Mg2CdZn2Te5 [I-4m2, No. 119] was studied in r²SCAN+rVV10, where its magnetic moment equals 0.00 μB per atom.
MgPt3O6 [Cmmm, No. 65] was studied in HSE06 hybrid DFT, where its HSE06 bulk modulus equals 222.1 GPa, its HSE06 shear modulus G equals 88 GPa and its modulus of elasticity (HSE06) equals 233 GPa.
Within r²SCAN+rVV10, brizziite (NaSbO3) is found to have a compression modulus of 89 GPa.
Within r2SCAN meta-GGA, Y12Co6Te [Im-3, No. 204] is found to have a volume per atom of 24.4 Å^3/atom.
W3NiB3 [Cmcm] was studied in r2SCAN meta-GGA, where its compression modulus equals 352 GPa.
Within r2SCAN meta-GGA, NbV2O6 [P1, No. 1] is found to have an E_form of -2.70 eV atom⁻¹.
The (103) surface of YZnAsO [P4/nmm] was studied in r²SCAN+rVV10 (remark: may be polar), where its surface formation energy equals 1.12 J/m2.
Zr6C3O2 [C2/m, No. 12] was studied in r2SCAN meta-GGA, where its volume per atom equals 13.8 Å^3/atom.
Ti3SnO [Pm-3m] was studied in r2SCAN meta-GGA, where its compression modulus equals 136 GPa.
Sc2GeSb [R-3m] was studied in r2SCAN meta-GGA, where its crystal density equals 5.10 g/cm3, its E_coh equals 4.47 eV atom⁻¹ and its DOS at the Fermi level equals 0.533 per eV per atom.
Within r2SCAN meta-GGA, Pd4Se [P-421c, No. 114] is found to have a shear modulus of elasticity of 39 GPa and a Young's modulus E of 108 GPa.
Within r2SCAN meta-GGA, a (310)-oriented surface of SrCa3O4 [Pm-3m, No. 221] is found to have a surface formation energy of 0.97 J/m2.
Fe3Zn2 [R-3m, No. 166] was studied in r2SCAN meta-GGA, where its volume per atom equals 13.8 Å^3/atom.
Within r²SCAN+rVV10, As2Cl [C2/m, No. 12] is found to have a magnetic moment of 0.00 μB per atom.
Within r2SCAN meta-GGA, HfNiAl [P-62m, No. 189] is found to have a volume per atom of 15.4 Å^3/atom.
Within r2SCAN meta-GGA, KC3O5N4H [P21/c, No. 14] is found to have a compression modulus of 19 GPa.
A (111)-oriented surface of HfCuSi2 [P4/nmm, No. 129] was studied in r2SCAN meta-GGA, where its workfunction equals 4.46 eV.
Within r²SCAN+U, the (11-22) surface of PbMn2O6 [P-31m] (remark: may be polar) is found to have a surface formation energy of 1.27 J/m2.
Cu3Al [Pmmn, No. 59] was studied in revTPSS, where its magnetic moment equals 0.00 μB per atom.
Within r2SCAN meta-GGA, Mn2Co3Al [Cmmm] is found to have a magnetic moment of 1.34 μB per atom.
Within r²SCAN+U, by a search for non-collinear orders, BaFe2O4 [Cmc21, No. 36] is found to have a net magnetic moment (non-collinear calculation) of 0.00 μB per formula unit.
Within r2SCAN meta-GGA, CuAl2S4 [Fd-3m, No. 227] is found to have a crystal density of 3.36 g/cm3, an energy above the convex hull of competing phases of 47 meV atom⁻¹, an E_coh of 4.23 eV atom⁻¹ and a DOS at the Fermi level of 0.53 per eV per atom.
Within r2SCAN meta-GGA, Ba3GaO5 [I4/mcm, No. 140] is found to have a volume per atom of 17.2 Å^3/atom.
NiAl2O4 [Imma] was studied in r²SCAN+U, where its magnetic moment equals 0.00 μB per atom.
BaMo2TeO9 [P21, No. 4] was studied in r2SCAN meta-GGA, where its magnetic moment equals 0.00 μB per atom.
Within r²SCAN+U+rVV10, orthorhombic LaFeO3 [Pnma] is found to have a volume per atom of 12.1 Å^3/atom. In the lab, it shows a volume of 12.10 Å³/atom (50 K, diffraction).
Within r²SCAN+rVV10, the (010) surface of Na2LiP3O9·4H2O [P-1] is found to have a surface formation energy of 0.28 J/m2.
Within r2SCAN meta-GGA, MnP-type IrSi [Pnma, No. 62] is found to have a shear modulus of elasticity of 95 GPa and a Young's modulus E of 251 GPa.
Within HSE06 hybrid DFT, LuZnFeO4 [C2/m, No. 12] is found to have a volume per atom of 12.2 Å^3/atom.
Within r²SCAN+rVV10, CaSnF6 [R-3, No. 148] is found to have a magnetic moment of 0.00 μB per atom.
Within r2SCAN meta-GGA, GdMgSn [I4/mmm] is found to have a compression modulus of 60 GPa.
BaThN2 [R-3m, No. 166] was studied in r2SCAN meta-GGA, where its crystal density equals 8.29 g/cm3, its energy above the convex hull of competing phases equals 28 meV atom⁻¹ and its E_coh equals 5.79 eV atom⁻¹.